Computed values

At the r2SCAN+U level, Fr2Ti2O5 in C2/m shows an atomic volume of 18.7 Å³ per atom.

According to r²SCAN, Gd2W3O12 in C2/c has a vibrational contribution to the free energy at 50 K of 70 meV atom⁻¹, a vibrational contribution to the free energy at 100 K of 68 meV atom⁻¹, a vibrational contribution to the free energy at 200 K of 56 meV atom⁻¹, a vibrational contribution to the free energy at 298 K of 38 meV atom⁻¹, a vibrational contribution to the free energy at 600 K of -55 meV atom⁻¹ and a vibrational contribution to the free energy at 1000 K of -232 meV atom⁻¹.

At the r²SCAN level, Cu2Cr3TiS8 in R-3m (at 600 K) (remark: metallic, and in good metals electrons carry most of the heat; the lattice part leaves out scattering by electrons, so may be too high) shows an intragrain lattice thermal conductivity along a for a grain size of 100 nm of 2.6 W m⁻¹ K⁻¹, a grain-interior phonon thermal conductivity parallel to b at 100 nm grain size of 2.6 W m⁻¹ K⁻¹ and a κL along c in a single 100 nm grain of 2.3 W m⁻¹ K⁻¹.

According to HSE06, WMoSe3S in P-6m2 has an ion-clamped dielectric constant of 11.7, a n of 3.42, a linear birefringence of 1.364, a reflectivity below the band gap of 0.300 and an electronic polarizability of 22.3 Å³ per formula unit.

According to r2SCAN and HSE06, KMn(SeO4)2 in P-1 has a highest polar LO phonon frequency of 975 1/cm.

According to r²SCAN, the Te 3d core level of CdZn3Te4 in P-43m (reference: NiTe2, in space group 164) has a BE relative to the VBM of 572.25 eV, a XPS chemical shift of -0.37 eV, an initial-state CLS of -1.34 eV and a final-state contribution to the CLS of 0.98 eV.

According to r2SCAN with spin–orbit coupling, cubic Na3Bi (remark: The undoped crystal's own electrons and holes change the coefficient by 10 μV/K or more up to 10¹⁹ per cm³ at 300 K, up to 10²⁰ at 600 K and up to 10²⁰ at 900 K, and the second set's often at heavier doping and lower temperature too. Those values, of which some even have their sign reversed, hang on the gap, and on giving electrons and holes the same relaxation time. r2SCAN can close a real gap. HSE06 gives these bands no gap) has an undoped Seebeck coefficient α at 300 K (scattering rate ∝ DOS) of -45 μV/K, an undoped Seebeck coefficient α at 600 K (scattering rate ∝ DOS) of -39 μV/K and an undoped Seebeck coefficient α at 900 K (scattering rate ∝ DOS) of -31 μV/K.

At the r²SCAN level, Ba2Ca(BO3)2 in C2/m shows a pressure coefficient of the highest-frequency mode of 5.7 cm-1/GPa, a −∂ln ν/∂ln V for the topmost phonon mode of 0.37, a lowest Grüneisen parameter among modes from 50 cm-1 upward of -0.15 and an incompressibility of 79 GPa.

At the r2SCAN+U and HSE06 level, NiMnO2(OH) in Cmc2_1 (remark: signs depend on the cell's orientation) shows an e15 of 0.04 C/m2, an e24 of 0.06 C/m2, an e31 of 0.06 C/m2, an e32 of 0.24 C/m2 and an e33 of -0.45 C/m2.

At the r²SCAN level, BaCa6O(PO4)4 in R-3m shows an atomic volume of 13.0 Å³ per atom. As measured, BaCa6O(PO4)4 (C2/m) has a volume of 13.06 Å³/atom (294 K, diffraction).

According to HSE06 with spin–orbit coupling, electrons in α-AuSe in C2/m has a Seebeck coefficient (1e+18 cm⁻³ doping, 300 K) of -17 μV/K, a Seebeck coefficient (1e+19 cm⁻³ doping, 300 K) of -17 μV/K, a Seebeck coefficient (1e+20 cm⁻³ doping, 300 K) of -15 μV/K and a Seebeck coefficient (1e+21 cm⁻³ doping, 300 K) of -25 μV/K.

At the r²SCAN level, B19 MoRh (evaluated at temperature T = 300 K) shows a median mean free path of heat-carrying phonons of 26 nm, a thermal-conductivity-weighted median phonon group velocity of 2.2 km s⁻¹ and a median phonon lifetime (heat-carrying modes) of 12 ps.

According to r²SCAN, KPrPdO3 in C2/m has a root-mean-square displacement of K along one axis at 298 K of 0.112 Å, a root-mean-square displacement of Pr along one axis at 298 K of 0.076 Å, a root-mean-square displacement of Pd along one axis at 298 K of 0.068 Å and a root-mean-square displacement of O along one axis at 298 K of 0.092 Å.

At the r²SCAN level, antifluorite Mg2Ge in Fm-3m shows a root-mean-square displacement of Mg along one axis at 0 K of 0.059 Å and a root-mean-square displacement of Ge along one axis at 0 K of 0.042 Å.

According to PBEsol, FeCu2Al7 in P4/mnc has a critical temperature Tc (Coulomb pseudopotential μ* = 0.10) of 0.26 K and a critical temperature Tc (Coulomb pseudopotential μ* = 0.16) of 0.00 K.

At the r2SCAN+U level, AlWO4 in Cmmm shows a root-mean-square displacement of Al along one axis at 0 K of 0.043 Å, a root-mean-square displacement of W along one axis at 0 K of 0.027 Å and a root-mean-square displacement of O along one axis at 0 K of 0.051 Å.

According to r²SCAN, CaIr2O6 in Pnma has a ⟨ωph⟩ of 360 1/cm, a Debye temperature from the first moment of the phonon density of states of 691 K, a largest phonon band gap of 0 1/cm, an energy of zero-point lattice vibrations of 67.0 meV atom⁻¹ and a cv at 298 K of 0.329 J g⁻¹ K⁻¹.

According to r2SCAN and r2SCAN+rVV10, YAsS3 in Ama2 has a largest component of the Pockels tensor of 9.90 pm/V, a largest product of the cubed refractive index and the Pockels coefficient of 142 pm/V and a largest electro-optic n³r normalised to the permittivity along the field of 15.1 pm/V.

At the r2SCAN with spin–orbit coupling level, mobile holes (h⁺) in BiAsSe3 in P2_1/m (remark: The undoped crystal's own electrons and holes change the coefficient by 10 μV/K or more up to 10¹⁸ per cm³ at 300 K, up to 10¹⁹ at 600 K and up to 10²⁰ at 900 K, and the second set's often at heavier doping and lower temperature too. Those values hang on the gap, and on giving electrons and holes the same relaxation time. r2SCAN usually makes a gap too narrow. HSE06 gives these bands a gap of 0.30 eV) shows a Seebeck coefficient (1e+18 cm⁻³ doping, 600 K) of 58 μV/K, a Seebeck coefficient (1e+19 cm⁻³ doping, 600 K) of 166 μV/K, a Seebeck coefficient (1e+20 cm⁻³ doping, 600 K) of 160 μV/K and a Seebeck coefficient (1e+21 cm⁻³ doping, 600 K) of 69 μV/K.

At the r2SCAN with spin–orbit coupling level, electrons in Mg3MoN4 in Pmn21 shows a peak relaxation-time-normalized power factor at 300 K of 18 ×10¹⁰ W/(m K² s), a peak relaxation-time-normalized power factor at 600 K of 25 ×10¹⁰ W/(m K² s) and a peak relaxation-time-normalized power factor at 900 K of 25 ×10¹⁰ W/(m K² s).

According to r2SCAN with spin–orbit coupling, Ge3SeS2 in P21/m (remark: The undoped crystal's own electrons and holes change the coefficient by 10 μV/K or more up to 10¹⁸ per cm³ at 600 K and up to 10¹⁹ at 900 K, and the second set's often at heavier doping and lower temperature too. Those values, of which some even have their sign reversed, hang on the gap, and on giving electrons and holes the same relaxation time. r2SCAN usually makes a gap too narrow. HSE06 gives these bands a gap of 0.88 eV) has a Seebeck coeff. (intrinsic, 3rd most conductive direction, 300 K) of -392 μV/K, a Seebeck coeff. (intrinsic, 3rd most conductive direction, 600 K) of -205 μV/K and a Seebeck coeff. (intrinsic, 3rd most conductive direction, 900 K) of -194 μV/K.

According to r2SCAN with spin–orbit coupling, free carriers (electrons) in LiSrTa2O6(OH) in Ama2 has a peak relaxation-time-normalized power factor at 300 K of 6.3 ×10¹⁰ W/(m K² s), a peak relaxation-time-normalized power factor at 600 K of 13 ×10¹⁰ W/(m K² s) and a peak relaxation-time-normalized power factor at 900 K of 21 ×10¹⁰ W/(m K² s).

According to HSE06 with spin–orbit coupling, mobile holes (h⁺) in AuSbTe in C2/c has a Seebeck coefficient (1e+18 cm⁻³ doping, 600 K) of 22 μV/K, a Seebeck coefficient (1e+19 cm⁻³ doping, 600 K) of 365 μV/K, a Seebeck coefficient (1e+20 cm⁻³ doping, 600 K) of 265 μV/K and a Seebeck coefficient (1e+21 cm⁻³ doping, 600 K) of 93 μV/K.

At the r2SCAN+rVV10 and r2SCAN level, W3MoSe2S6 in P3m1 shows a frequency of the most intense Raman mode of 255 1/cm, a percentage of the total Raman spectral area in the strongest line of 26, a scattering efficiency of the most intense Raman band of 1200 ×10⁻⁹ per cm per sr, a spectrally integrated Raman efficiency (all bands) of 4600 ×10⁻⁹ per cm per sr and an average electronic permittivity εel of 11.31.